Calculated properties

zinc-blende ZnS (space group F-43m, No. 216), (001) biaxial strain, ε = +2% by PET-OMAD-S (machine-learned potential) => cell volume per atom 19.5 A^3/atom; vs lab value: unstrained ZnS (F-43m): volume 20.51 Å³/atom (diffraction)
YIn7N8 (space group P4/mmm) by PET-OMat-S (machine-learned potential) => cell volume per atom 13.3 A^3/atom
Pb2Hg2SSe3 (space group Pm, No. 6) by PET-OMat-S (machine-learned potential) => G_VRH 12.28 GPa, aggregate Young's modulus Y (VRH) 33.17 GPa, isotropic Poisson ratio (VRH) 0.351, isotropic aggregate VP 2.680 km s⁻¹, transverse elastic wave velocity in the polycrystal 1.284 km s⁻¹, Debye temperature (elastic) 138.0 K
Mg2CdSe2S (space group Cmc21, No. 36) by r2SCAN meta-GGA => cell volume per atom 25.8 A^3/atom
InGaS2, nanosheet by HSE06 hybrid DFT => theoretical direct band gap 3.196 eV
TaMoC2 (space group P4/mmm) by DFT (PBEsol) => a-axis length 3.105 angstrom, cell length c 4.391 angstrom, crystal density 11.80 g/cm³, mean nearest-neighbour (NN) spacing 2.195 angstrom
Mo2S3Se, nanosheet, +2% in-plane biaxial strain by SCAN => theoretical direct band gap 1.513 eV
Hf3Fe4Ge4 (space group Immm, No. 71) by DFT (PBE) => maximum site-projected spin moment 1.530 μB
Pb2ZrNbO6 (space group Fm-3m, No. 225), under biaxial strain of +2.4% in the (001) plane, other dimensions fixed by DFT (PBE) => electronic DOS in a window of about ±0.2 eV centered on the Fermi energy 0.376 states/eV per atom
GaAl2As3 (space group P3m1, No. 156) by DFT (PBEsol) => theoretical direct band gap 1.056 eV
InGaAl2O6 (space group Cm, No. 8), (001) biaxial strain, ε = +0.5% by DFT-LDA => hole effective mass (harmonic mean over directions) 0.996 m₀, E_strained − E_unstrained 0.153 meV atom⁻¹, mean in-plane stress σ∥ (positive = tensile) 0.798 GPa
Sr2LaTaAs4 (space group C2/m, No. 12) by DFT (PBE) => electronic DOS in a window of about ±0.2 eV centered on the Fermi energy 0.205 states/eV per atom
Sn2GeSi7 (space group R3m, No. 160), (0001) biaxial strain, ε = -1.5% by GFN1-xTB (tight binding) => cell volume per atom 23.6 A^3/atom
ScGa2N3 (space group P3m1, No. 156) by DFT-LDA => formation enthalpy -1.18 eV/atom
RbKCu2O4 (space group Amm2), +1.6% biaxial strain in the (001) plane by DFT (PBEsol) => cell volume per atom 18.8 A^3/atom
FeCo2Ni (space group P4/mmm), +1% uniaxial strain along [100] by PET-OMat-S (machine-learned potential) => E_strained − E_unstrained 0.421 meV atom⁻¹, uniaxial stress σ (positive in tension) 1.223 GPa
Ba2BiSbO6 (space group Fm-3m, No. 225) by r2SCAN meta-GGA => cell volume per atom 15.8 A^3/atom; vs lab value: volume 15.79 Å³/atom (diffraction)
W4Ti (space group R-3m) by PET-OMat-S (machine-learned potential) => C44 92.82 GPa
TiCd (space group P4/nmm, No. 129) by MACE-MPA-0 (machine-learned potential) => formation enthalpy -0.06 eV/atom
hafnium titanate (HfTiO4) (space group I-4m2, No. 119), -1% uniaxial strain parallel to [001] by GW (G0W0 from PBE) => theoretical direct band gap 4.258 eV
HfSnS4 (space group Cmmm, No. 65) by DFT (PBE) => a-axis length 8.558 angstrom, b 8.712 angstrom, cell length c 3.764 angstrom, crystal density 5.035 g/cm³, mean nearest-neighbour (NN) spacing 2.523 angstrom, minimum first-shell distance around Hf 2.513 angstrom
HfNiSi4 (space group Amm2), at 4 GPa by MS2 => electronic DOS in a window of about ±0.2 eV centered on the Fermi energy 0.486 states/eV per atom
TaW2 (space group Fmmm), -1% uniaxial strain along [100] by SevenNet-l3i5 (machine-learned potential) => cell volume per atom 16.7 A^3/atom
Ga4N3As (space group P3m1, No. 156) by GFN1-xTB (tight binding) => cell volume per atom 15.7 A^3/atom